Cs2NaAsBrCl5 [No. 107] by GGA-PBEsol -> incompressibility 22 GPa
tungsten titanium carbide WTi4C5 [No. 87] by PET-OMAD-S (machine-learned potential) -> elastic stiffness c44 142.0 GPa, νH 0.240, polycrystalline P-wave velocity 8.275 km/s, aggregate shear-wave velocity VS 4.839 km/s, θD^el 744.0 K
Mg3Cd3Se2Te4 [No. 156] by GGA-PBEsol -> mh* (harmonic average over directions) 0.288 m0, shear modulus (VRH average) 13.22 GPa, Young's modulus (Voigt–Reuss–Hill average) 35.81 GPa, elastic stiffness c11 60.62 GPa, elastic stiffness c12 34.66 GPa
barium silicide BaSi2 [No. 191], +0.5% [11-20] uniaxial strain by DFT-LDA -> lowest q = 0 optical phonon frequency ν_opt (minus sign if imaginary) -82.25 cm^-1
W-Rh compound WRh3 [No. 194] by AM05 -> mean atomic volume 14 Å^3/atom; vs experiment: volume 14.00 Å³/atom (diffraction)
Ru-Pt compound Ru3Pt [No. 221] by GGA-PBEsol (remark: doubtful) -> mixing energy relative to Pt and Ru in the Fm-3m structure -19.14 meV/atom
Y-Rh-In-Ga compound YRhInGa4 [No. 123] by GGA-PBEsol (remark: without LO-TO splitting) -> ω_max(Γ) 233 cm^-1
BaMg [Fd-3m] by r2SCAN meta-GGA -> average DOS within approximately ±0.2 eV of the Fermi level 0.227 states/eV per atom
CaY2O4 [Fd-3m] by BEEF-vdW -> mean atomic volume 16 Å^3/atom
ZrV3P2 [I4mm] by LAK -> average DOS within approximately ±0.2 eV of the Fermi level 0.705 states/eV per atom
VTaCB [No. 187] by GGA-PBEsol -> electrical resistivity at 300 K 17 μΩ cm
InGa3P3Sb [No. 160], under biaxial strain of +1% in the (0001) plane, other dimensions fixed by r2SCAN meta-GGA -> calculated band gap Eg 0.0 eV
La-Au-Ag-Al compound LaAu2AgAl2 [No. 164], same cell size and shape as SrAu2AgAl2 by r2SCAN meta-GGA -> product of resistivity and electron mean free path along the c direction 29.90 10⁻¹⁶ Ω m²
CoGeSi [No. 216] by r2SCAN meta-GGA -> ρ_calc 6.556 g/cm3, mean nearest-neighbour (NN) spacing 2.359 angstrom, unit cell dimension a 5.448 angstrom, average distance from the Ge site to its 4 nearest neighbors 2.359 angstrom
indium aluminum antimonide InAlSb2 [No. 156], -0.75% biaxial strain parallel to (0001) by r2SCAN0 -> calculated band gap Eg 2.0 eV
scandium platinum bismuth antimonide Sc4Pt4BiSb3 [No. 215] by GGA-PBEsol -> mean atomic volume 21 Å^3/atom